With DFT-PBEsol, we obtain for HfZr in P-6m2 ((0001)-plane biaxial strain: +3%, cell clamped out of plane) a lowest optical phonon at the zone centre (negative if imaginary) of 85.00 cm⁻¹.

With DFT-PBEsol, we obtain for Cd₂ZnN₂ in I4/mmm an elastic constant C33 of 202.4 GPa, an elastic constant C44 of 15.17 GPa, a Poisson's ratio (Hill average) of 0.381, a longitudinal speed of sound in a polycrystal of 4.511 km/s, a transverse speed of sound in a polycrystal of 1.976 km/s and an elastic Debye temperature of 272.6 K.

With DFT (LDA), we obtain for Ga₃AlN₄ in P3m1 ((0001) biaxial strain, ε = +0.5%) a strain normal to the (0001) plane of -0.245 %.

With DFT-PBEsol, we obtain for cubic Ba₂BiTaO₆ in Fm-3m ((110) biaxial strain, ε = -0.5%) an energy relative to the unstrained cell of 0.636 meV/atom and a mean in-plane stress, positive in tension of -1.123 GPa.

Calculations on Ru2PtNi in P4mm (+1.2% biaxial strain in the (001) plane) with DFT-PBEsol yield a density of states within about 0.2 eV of the Fermi level of 1.306 states/eV per atom, a mean Fermi velocity of 3.495 10⁵ m/s, an energy relative to the unstrained cell of 5.412 meV/atom and a mean in-plane stress, positive in tension of 4.921 GPa.

With DFT-r2SCAN, we obtain for a sheet of germanium monosulfide (biaxially strained in plane by +2.4%) an electron affinity of 3.22 eV.

Calculations on In2Ga3AlN6 in P3m1 (+1.6% biaxial strain in the (11-20) plane) with DFT-PBE yield an energy relative to the unstrained cell of 6.151 meV/atom and a mean in-plane stress, positive in tension of 4.827 GPa.

With DFT-PBEsol, we obtain for CdZn₃O₄ in Amm2 (remark: doubtful: the gap is so narrow that the bands may be inverted) a hole mass (harmonic mean over directions) of 0.191 m_e.

Calculations on ZrVSi₂ in Cmmm with DFT-PBE yield a formation energy of -0.36 eV per atom.

With GFN1-xTB (tight binding), we obtain for Ag8S in Immm (started as Imm2) a volume of 20.2 Å³ per atom.

Calculations on VZrTiN₃ in P3m1 with LAK yield a density of states within about 0.2 eV of the Fermi level of 0.476 states/eV per atom.

Calculations on Al₄Sb₃P in P-43m (P-42m ordering) with DFT-PBEsol yield a volume of 26.8 Å³ per atom.

With SevenNet-0 (machine-learned potential), we obtain for rock-salt YAs in Fm-3m a bulk modulus of 73 GPa.

With B3LYP, we obtain for Hf3ZrO8 in P1 (on the lattice of ZrTi3O8) a theoretical smallest direct gap of 6.334 eV.

Calculations on Cs₂CuInBr₆ in I4/mmm ((110)-plane biaxial strain: +1.5%, cell clamped out of plane) with DFT-PBE yield an electron effective mass of 1.09 electron masses.

With rSCAN, we obtain for Sn₂SeTe in Cm (uniaxial strain ∥ [001]: +1.5%) a volume of 30.7 Å³ per atom.

Calculations on NaCl-type sodium hydride with DFT-PBEsol yield a volume of 13.8 Å³ per atom. Experiment gives it a volume of 14.53 Å³/atom (diffraction).

With DFT-PBEsol, we obtain for Y₂Sc₃Al₂N₇ in R3m ((0001) biaxial strain, ε = -0.5%) a lattice constant a of 3.155 Å, a lattice constant c of 54.37 Å, a density of 4.939 g/cm³, a mean distance to the nearest neighbour of 2.213 Å, a shortest distance from Y to its first shell of neighbours of 2.334 Å and a longest distance from Y to its first shell of neighbours of 2.339 Å.

With GW (G₀W₀@PBE), we obtain for wurtzite zinc sulphide ((0001)-plane biaxial strain: -1.5%, cell clamped out of plane) a theoretical band gap of 3.30 eV. Measurements on unstrained ZnS (2H, P63mc) find a band gap of 3.91 eV (2 K, gap at Gamma).

With SevenNet-0 (machine-learned potential), we obtain for In₃GaN₄ in Pm a volume of 14.9 Å³ per atom.

Calculations on Mg2Cd4SeTe5 in Pmm2 with PET-MAD-S 1.6 (machine-learned potential) (remark: without LO-TO splitting) yield a highest zone-center phonon of 288 cm⁻¹.

With DFT-PBEsol, we obtain for PbHgSe₂ in R-3m (pressure: 1 GPa) a volume of 25.1 Å³ per atom.

Calculations on WMoCSi in Pmm2 ((100) biaxial strain, ε = +0.5%) with PET-OMAD-S (machine-learned potential) yield an energy relative to the unstrained cell of 0.611 meV/atom and a mean in-plane stress, positive in tension of 1.461 GPa.

Calculations on B2 cesium chloride with DFT-PBEsol yield a shear modulus (Hill average) of 10.85 GPa, a Young's modulus (Hill average) of 27.25 GPa, an elastic constant C11 of 37.63 GPa, an elastic constant C12 of 9.04 GPa and an elastic constant C44 of 9.02 GPa. Experiment gives CsCl (Pm-3m) a shear modulus of 10.03 GPa (CsCl type, 298 K, Hill average from single-crystal constants, ultrasonic pulse), a Young's modulus of 25 GPa (cubic, polycrystal, 293 K), a C11 of 36.4 GPa (cubic, 298 K), a C12 of 8.82 GPa (CsCl type, single crystal, 298 K, adiabatic) and a C44 of 8.07 GPa.